DFT results

Compound, Symmetry, System, Method, Remark, Result, experimental value
α-AuF6O2, -, under 2 GPa pressure, rVV10, -, net magnetic moment μ 0.11 μ_B/atom, -
AlMn2Pb, #107, in the unit cell of Mn2AlGe, r2SCAN meta-GGA, without LO-TO splitting, highest phonon wavenumber at q = 0 (without LO–TO splitting) 488 cm^-1, -
ordered Mg0.125Cd0.875S0.125Se0.875, #156, -1% (0001) biaxial strain, HSE06 hybrid DFT, -, εzz (z normal to the (0001) plane) 0.857 %, -
CuMg2Pt, #139, in the unit cell of Mg2PtPd, r2SCAN meta-GGA, -, average distance from each atom to its closest neighbor 2.731 Å; Cu-site bond length averaged over the 12 nearest neighbours 2.830 Å, -
AgAlS2, #166, -, r2SCAN meta-GGA, -, atomic volume 19.7 Å³ per atom, AgAlS2 (P3m1): volume = 18.14 Å³/atom (diffraction)
AuCsSe3, #15, "[001], [010] shear strain component = +2.4%", r2SCAN meta-GGA, -, calculated Eg (direct) 1.632 eV, -
BaCdGaPd, #160, +1% [0001] uniaxial strain, vdW-DF3-opt2, -, atomic volume 26.1 Å³ per atom, -
SrBi2O4, R-3m, +3% uniaxial strain along [11-20], PBEsol+D3(BJ), -, calculated band gap 2.12 eV, -
Cu3SbSe4, P-43m, -, DFT (PBEsol), -, lowest ω_opt(Γ) (< 0 if imaginary) 48.56 cm^-1, -
BGa3P4, #160, +2% axial strain along [0001] at fixed cross-section, BEEF-vdW, -, calculated band gap 0.75 eV, -
paraguanajuatite (Bi2Se3), -, -, r2SCAN meta-GGA, -, calculated Eg (direct) 0.609 eV, band gap = 0.35 eV (rhombohedral alpha)
ordered Mg0.5Cd0.25Zn0.25Te, #115, under 3 GPa pressure, PBE0, -, calculated Eg (direct) 3.305 eV, -
Pd3Cu, Pmm2, -, HSE06 hybrid DFT, -, average DOS within approximately ±0.2 eV of the Fermi level 0.667 states/eV per atom; average band velocity magnitude at EF 4.223 10⁵ m/s, -
InSScSe, #160, -, SevenNet-0 (machine-learned potential), -, "elastic constant C44 7.31 GPa; νH 0.323; speed of sound (longitudinal, polycrystalline) 3.241 km/s; polycrystalline transverse sound velocity 1.657 km/s; Debye temperature derived from elastic moduli 189.5 K", -
Pb6SSeTe4, #12, -, HSE06 hybrid DFT, -, avg. distance from Se to its 6 NNs 3.103 Å; avg. distance from S to its 6 NNs 3.042 Å, -
rocksalt InN, -, +1% [111] uniaxial strain, HISS, -, calculated Eg (direct) 2.912 eV; ΔE vs. the undeformed cell 1.404 meV/atom; uniaxial normal stress (compression negative) 3.685 GPa, "unstrained InN (wurtzite, P63mc): band gap = 0.7 eV (298 K, approximate)"
AlPtTa, #216, -1.2% [110] uniaxial strain, r2SCAN meta-GGA, -, atomic volume 18.2 Å³ per atom, -
MgZnSe2, P3m1, at 1.5 GPa, DFT (PBEsol), -, lowest ω_opt(Γ) (< 0 if imaginary) 46.98 cm^-1; Tr(κL)/3 at 300 K 9.920 W/m·K; in-plane (⊥ c) lattice thermal conductivity at 300 K 10.59 W/m·K; lattice contribution to the c-axis thermal conductivity at 300 K 8.576 W/m·K; isotropic average of the lattice thermal conductivity tensor at 300 K in the absence of isotopic disorder 10.40 W/m·K, -
MgNb2O5, Cmcm, on the lattice of MgTi2O5, optB88-vdW, -, average DOS within approximately ±0.4 eV of the Fermi level 0.327 states/eV per atom, -
ordered Sc0.75In0.25N, #221, under 6 GPa pressure, OFR2, -, calculated Eg (direct) 0.825 eV, -
HgIO2Sb, #11, -, rVV10, -, atomic volume 23.6 Å³ per atom, -
In2MgO6Ti, #146, -, HSE06 hybrid DFT, without LO-TO splitting, highest phonon wavenumber at q = 0 (without LO–TO splitting) 690 cm^-1, -
ordered Sn0.4Ge0.6, #160, -, HSE12, -, calculated band gap 0.00 eV, -
Cd3Sb2, #164, -, SCAN, -, atomic volume 26.7 Å³ per atom, -